* InBa₄O₂ (space group Ima2): r²SCAN+rVV10 magnetic moment 0.00 Bohr magnetons per atom
* Sr4CoTiO8 (space group Cmmm): r²SCAN+U magnetic moment 0.00 Bohr magnetons per atom
* Mg2FeRuO6 (space group R3): r²SCAN+U magnetic moment 0.20 Bohr magnetons per atom
* Ba3AlO5 (space group I4/mcm): DFT-r2SCAN magnetic moment 0.11 Bohr magnetons per atom
* Y10Mn13C18 (space group I-43m): DFT-r2SCAN magnetic moment 0.12 Bohr magnetons per atom
* Cr₅BaS₈ (space group C2/m): DFT-r2SCAN magnetic moment 0.00 Bohr magnetons per atom
* BaMnSe₂O₈ (space group R3̄): r²SCAN+U magnetic moment 0.42 Bohr magnetons per atom
* 8H hexagonal perovskite TaCrBa₂O₆: r²SCAN+U magnetic moment 0.00 Bohr magnetons per atom
* V₃Sc₂O₈ (space group P1̄): r²SCAN+U magnetic moment 0.00 Bohr magnetons per atom
* IrAg₂F₆ (space group C2/m): DFT-r2SCAN magnetic moment 0.11 Bohr magnetons per atom
* TiOBr (space group Pmmn): r²SCAN+U+rVV10 magnetic moment 0.00 Bohr magnetons per atom
* Ba2InIrO6 (space group C2/m): DFT-r2SCAN magnetic moment 0.20 Bohr magnetons per atom
* V2O3 (space group Iba2): r²SCAN+U magnetic moment 0.00 Bohr magnetons per atom
* InMnLa₃S₇ (space group P6₃): DFT-r2SCAN magnetic moment 0.00 Bohr magnetons per atom
* WO2 (space group Fm-3m): r²SCAN+U magnetic moment 0.67 Bohr magnetons per atom
* FeB-type manganese monoboride (space group Pnma): DFT-r2SCAN magnetic moment 1.04 Bohr magnetons per atom; vs experiment: saturation moment per atom = 0.9182 μB (powder, magnetometry)
* MnSbO (space group P4/nmm): r²SCAN+rVV10 magnetic moment 0.00 Bohr magnetons per atom
* AuCr2Se4 (space group Fd-3m): DFT-r2SCAN magnetic moment 0.78 Bohr magnetons per atom
* PdCrSbO6 (space group P42nm): r²SCAN+U magnetic moment 0.00 Bohr magnetons per atom
* silver(II) nitrate (space group C2/c): r²SCAN+rVV10 magnetic moment 0.00 Bohr magnetons per atom
* V₄O₉ (space group C2/m): r²SCAN+U magnetic moment 0.15 Bohr magnetons per atom
* K2NaFeO3 (space group Cmme): r²SCAN+U magnetic moment 0.00 Bohr magnetons per atom
* CoCs₂SiO₄ (space group Cmc2₁): r²SCAN+U magnetic moment 0.00 Bohr magnetons per atom
* BaCo₂P₂O₈ (space group P2₁/c): r²SCAN+U magnetic moment 0.00 Bohr magnetons per atom
* CaCu3Rh4O12 (space group Im-3): DFT-r2SCAN magnetic moment 0.05 Bohr magnetons per atom
* MnSrSeO₆ (space group P312): r²SCAN+U magnetic moment 0.00 Bohr magnetons per atom
* lithium hexafluoromanganate(IV) (space group P3̄m1): r²SCAN+U magnetic moment 0.33 Bohr magnetons per atom
* V5S4 (space group I4/m): DFT-r2SCAN magnetic moment 0.00 Bohr magnetons per atom
* Ruddlesden–Popper bilayer strontium ruthenate (space group Ccce): DFT-r2SCAN magnetic moment 0.33 Bohr magnetons per atom
* Gd₃SbO₇ (space group Cmcm): DFT-r2SCAN magnetic moment 0.00 Bohr magnetons per atom
* V₂Y₅O₁₂ (space group P1̄): r²SCAN+U magnetic moment 0.00 Bohr magnetons per atom
* PtNiF₆ (space group R3̄): r²SCAN+U magnetic moment 0.25 Bohr magnetons per atom; vs experiment: saturation moment per atom = 0.136 μB (LiSbF6 type, 4.2 K, magnetization vs 1/H)